- germanium dioxide [I4<sub>1</sub>/amd]: PBEsol volume per atom 10.5 A^3/atom; vs experiment: GeO2 (P42/mnm): volume 9.22 Å³/atom (diffraction)
- NiTaO<sub>4</sub> [I-4m2]: vdW-DF-cx volume per atom 11.5 A^3/atom
- MgY<sub>3</sub>C [Pm-3m]: r2SCAN-L volume per atom 24.5 A^3/atom
- Ba<sub>3</sub>W<sub>2</sub>N<sub>6</sub> [I4/mmm]: PBEsol volume per atom 16.2 A^3/atom